First-principles data

TiO2 (space group #227), ε_biax = +1.5% in the (001) plane; HSE06; calculated smallest direct gap: 4.950 eV; vs lab value: unstrained TiO2 (anatase, I41/amd): smallest direct gap 3.5 eV
InTaC2 (space group #186); PBEsol; calculated smallest direct gap: 1.705 eV
MgCd3S2Se2 (space group Amm2), on the lattice of MgZn3S2Se2; LDA; calculated smallest direct gap: 1.204 eV
Bi2Te3, two-dimensional (2D) nanosheet; WC; calculated smallest direct gap: 1.272 eV
GaAl5P2Sb4 (space group Cm); mBJ; calculated smallest direct gap: 1.102 eV
MgZn3O4 (space group #156), +2% uniaxial strain parallel to [0001]; PBEsol; calculated smallest direct gap: 1.060 eV; vs lab value: Mg0.25Zn0.75O (alloy, wurtzite, P63mc): band gap 3.8 eV (film, 300 K, optical absorption)
Cu3TaSe4 (space group #215), fixed Cu3TaS4 cell; rSCAN; calculated smallest direct gap: 2.080 eV
InGaSSe (space group #187), -3% [0001] uniaxial strain, lateral dimensions fixed; HSE06@PBE; calculated smallest direct gap: 1.178 eV
AgAuS (space group #63); PBEsol (remark: doubtful); calculated smallest direct gap: 0.220 eV
HfTiO4 (space group #7), +1% [100] uniaxial strain, lateral dimensions fixed; GLLB-SC; calculated smallest direct gap: 5.109 eV
GeSc2Se2Te2 (space group #44); PBEsol; calculated smallest direct gap: 0.236 eV
GaAlN2 (space group #156), +1% uniaxial strain parallel to [11-20]; GW (G0W0@PBEsol); calculated smallest direct gap: 4.246 eV
Al3AsSb2 (space group #156), ε_biax = -1.5% in the (11-20) plane; PBEsol; calculated smallest direct gap: 0.255 eV
InSe, sheet; GLLB-SC; calculated smallest direct gap: 2.901 eV
BaSrTi2O6 (space group #38); PBE; calculated smallest direct gap: 2.090 eV; vs lab value: BaSrTi2O6 (alloy, Pm-3m): smallest direct gap 3.96 eV (film, optical transmittance)
pyrochlore Lu2Ti2O7, at a pressure of 8 GPa; PBEsol; calculated smallest direct gap: 2.596 eV
PbSc2TiO6 (space group #155); HSE06; calculated smallest direct gap: 3.009 eV
InGa4P5 (space group R3m); PBEsol; calculated smallest direct gap: 0.935 eV
Sc2InN3 (space group #164), ε_biax = -2% in the (10-10) plane; PBEsol; calculated smallest direct gap: 1.350 eV
SrCaTi2O6 (space group I-42m), +0.5% uniaxial strain along [110]; r2SCAN; calculated smallest direct gap: 2.572 eV
MgZn5S3Se3 (space group #6); PBE; calculated smallest direct gap: 1.543 eV
AgAlO2 (space group #166); WC; calculated smallest direct gap: 1.978 eV
InSbO4 (space group #152); MS2; calculated smallest direct gap: 2.108 eV
AlB5N6 (space group P-62m); r2SCAN+D3(BJ); calculated smallest direct gap: 4.468 eV